Simulation summary

ordered Sr$_{0.5}$Ca$_{0.5}$Si$_2$ [I$\bar{4}$m2] by r²SCAN → a-axis lattice constant 4.357 Å, unit cell dimension c 13.65 Å, crystal density 3.076 g/cc, ⟨d$_{NN}$⟩ 2.585 Å; vs experiment: Sr0.5Ca0.5Si2 (P-3m1): density 2.93 g/cm³ (directly measured density)
nine-layer rhombohedral barium ruthenate, under uniaxial strain of -0.8% in the [0001] direction by r²SCAN → a-axis lattice constant 5.764 Å, unit cell dimension c 21.38 Å, crystal density 6.957 g/cc, ⟨d$_{NN}$⟩ 2.166 Å, minimum first-shell distance around Ru 1.970 Å, longest Ru bond length in the first coordination shell 2.001 Å; vs experiment: unstrained BaRuO3 (9R, R-3m): a = 5.75, c = 21.6 Å (ceramic)
TmBi2O4Br [P4/mmm] by PBEsol → a-axis lattice constant 3.845 Å, unit cell dimension c 9.103 Å, crystal density 9.016 g/cc, ⟨d$_{NN}$⟩ 2.392 Å; vs experiment: a = 3.853, c = 9.137 Å (diffraction)
BeCdSeTe [Pmm2], under uniaxial strain of +1% in the [001] direction by r²SCAN → a-axis lattice constant 4.040 Å, b lattice parameter 4.125 Å, unit cell dimension c 6.126 Å, crystal density 5.334 g/cc, ⟨d$_{NN}$⟩ 2.449 Å, minimum first-shell distance around Te 2.468 Å
ordered Ta$_{0.5}$Nb$_{0.5}$P [Pmm2] by r²SCAN → a-axis lattice constant 3.331 Å, b lattice parameter 3.331 Å, unit cell dimension c 11.43 Å, crystal density 8.796 g/cc, ⟨d$_{NN}$⟩ 2.532 Å, minimum first-shell distance around Ta 2.527 Å
KLaO$_2$ [R$\bar{3}$m], pressure: 5 GPa by PBEsol → a-axis lattice constant 3.641 Å, unit cell dimension c 17.83 Å, crystal density 5.110 g/cc, ⟨d$_{NN}$⟩ 2.500 Å, minimum first-shell distance around O 2.413 Å, longest O bond length in the first coordination shell 2.413 Å; vs experiment: KLaO2 (α-NaFeO2 type, R-3m) at ambient pressure: a = 3.7, c = 18.71 Å (X-ray powder diffraction), density 4.72 g/cm³ (X-ray density)
MnFe$_2$Co$_3$ [P4/mmm], +2.4% biaxial strain parallel to (110) by r²SCAN → a-axis lattice constant 2.856 Å, unit cell dimension c 8.761 Å, crystal density 7.985 g/cc, ⟨d$_{NN}$⟩ 2.438 Å, minimum first-shell distance around Co 2.413 Å, longest Co bond length in the first coordination shell 3.092 Å
Pd8Te [I4/mmm], +2% uniaxial strain along [001] by r²SCAN → a-axis lattice constant 8.249 Å, unit cell dimension c 4.133 Å, crystal density 11.56 g/cc, ⟨d$_{NN}$⟩ 2.736 Å, minimum first-shell distance around Pd 2.734 Å, longest Pd bond length in the first coordination shell 2.853 Å
Cs2CaClI3 [Immm] by r²SCAN → a-axis lattice constant 5.394 Å, b lattice parameter 6.141 Å, unit cell dimension c 19.67 Å, crystal density 3.680 g/cc, ⟨d$_{NN}$⟩ 3.217 Å, Cs–neighbour distance averaged over the 9 closest atoms 4.042 Å
ordered Ba$_{0.5}$Sr$_{0.5}$NbO$_3$ [Fm$\bar{3}$m] by r²SCAN → a-axis lattice constant 8.139 Å, crystal density 6.244 g/cc, ⟨d$_{NN}$⟩ 2.203 Å, minimum first-shell distance around Ba 2.877 Å, longest Ba bond length in the first coordination shell 2.877 Å
BeZnGe2N4 [I-4], at 3 GPa by r²SCAN → a-axis lattice constant 4.329 Å, unit cell dimension c 8.610 Å, crystal density 5.674 g/cc, ⟨d$_{NN}$⟩ 1.831 Å, minimum first-shell distance around Be 1.789 Å, longest Be bond length in the first coordination shell 1.789 Å
MgSc$_2$CSb [P4/mmm] by r²SCAN → a-axis lattice constant 4.554 Å, unit cell dimension c 4.345 Å, crystal density 4.571 g/cc, ⟨d$_{NN}$⟩ 2.409 Å
InGaS2 [R3m], -2% biaxial strain in the (0001) plane by r2SCAN+D3(BJ) → a-axis lattice constant 3.638 Å, unit cell dimension c 24.25 Å, crystal density 4.457 g/cc, ⟨d$_{NN}$⟩ 2.409 Å, minimum first-shell distance around Ga 2.344 Å, longest Ga bond length in the first coordination shell 2.613 Å
ordered Ba$_{0.5}$Ca$_{0.5}$NbB$_4$ [Immm] by r²SCAN → a-axis lattice constant 3.118 Å, b lattice parameter 5.408 Å, unit cell dimension c 16.05 Å, crystal density 5.518 g/cc, ⟨d$_{NN}$⟩ 2.086 Å
CdBe$_3$S$_3$Se [Pmm2], under uniaxial strain of -3% in the [100] direction by HSE06 → a-axis lattice constant 3.503 Å, b lattice parameter 3.615 Å, unit cell dimension c 10.79 Å, crystal density 3.824 g/cc, ⟨d$_{NN}$⟩ 2.178 Å, minimum first-shell distance around Cd 2.496 Å
Sc$_3$CoIn$_2$ [P4/mmm] by PBEsol → a-axis lattice constant 3.200 Å, unit cell dimension c 11.30 Å, crystal density 6.074 g/cc, ⟨d$_{NN}$⟩ 2.882 Å
NbPd$_2$ [C2/m] by r²SCAN → a-axis lattice constant 4.850 Å, b lattice parameter 8.406 Å, unit cell dimension c 2.820 Å, crystal density 10.87 g/cc, ⟨d$_{NN}$⟩ 2.797 Å, Nb–neighbour distance averaged over the 12 closest atoms 2.803 Å
CdY$_2$Ag [P4/mmm], -2.4% biaxial strain parallel to (001) by r²SCAN → a-axis lattice constant 3.576 Å, unit cell dimension c 7.715 Å, crystal density 6.700 g/cc, ⟨d$_{NN}$⟩ 3.154 Å, minimum first-shell distance around Ag 3.126 Å, longest Ag bond length in the first coordination shell 3.126 Å
Pt$_2$Au$_3$ [R$\bar{3}$m], +1% biaxial strain parallel to (0001) by r²SCAN → a-axis lattice constant 2.869 Å, unit cell dimension c 35.04 Å, crystal density 19.57 g/cc, ⟨d$_{NN}$⟩ 2.852 Å, minimum first-shell distance around Au 2.849 Å, longest Au bond length in the first coordination shell 2.908 Å
RuIn$_3$ [P4$_2$/mnm] by r²SCAN → a-axis lattice constant 7.022 Å, unit cell dimension c 7.298 Å, crystal density 8.224 g/cc, ⟨d$_{NN}$⟩ 2.669 Å, minimum first-shell distance around In 2.652 Å, longest In bond length in the first coordination shell 2.784 Å; vs experiment: a = 6.995, c = 7.236 Å (powder X-ray diffraction)
CsSc2F7 [Cmmm] by r²SCAN → a-axis lattice constant 6.512 Å, b lattice parameter 11.10 Å, unit cell dimension c 4.116 Å, crystal density 3.973 g/cc, ⟨d$_{NN}$⟩ 2.152 Å, Sc–neighbour distance averaged over the 7 closest atoms 2.093 Å
KMgCuS$_2$ [P2/c], pressure: 4.5 GPa by r²SCAN → a-axis lattice constant 7.156 Å, b lattice parameter 5.347 Å, unit cell dimension c 5.858 Å, crystal density 3.104 g/cc, ⟨d$_{NN}$⟩ 2.391 Å, minimum first-shell distance around Mg 2.429 Å
Ba$_2$SbBr [R$\bar{3}$m] by r²SCAN → a-axis lattice constant 5.025 Å, unit cell dimension c 23.48 Å, crystal density 4.621 g/cc, ⟨d$_{NN}$⟩ 3.462 Å, Sb–neighbour distance averaged over the 6 closest atoms 3.423 Å
ScInAl2N4 [P-4m2], at 2.5 GPa by r²SCAN → a-axis lattice constant 3.266 Å, unit cell dimension c 9.317 Å, crystal density 4.508 g/cc, ⟨d$_{NN}$⟩ 1.961 Å, minimum first-shell distance around Sc 2.076 Å, longest Sc bond length in the first coordination shell 2.076 Å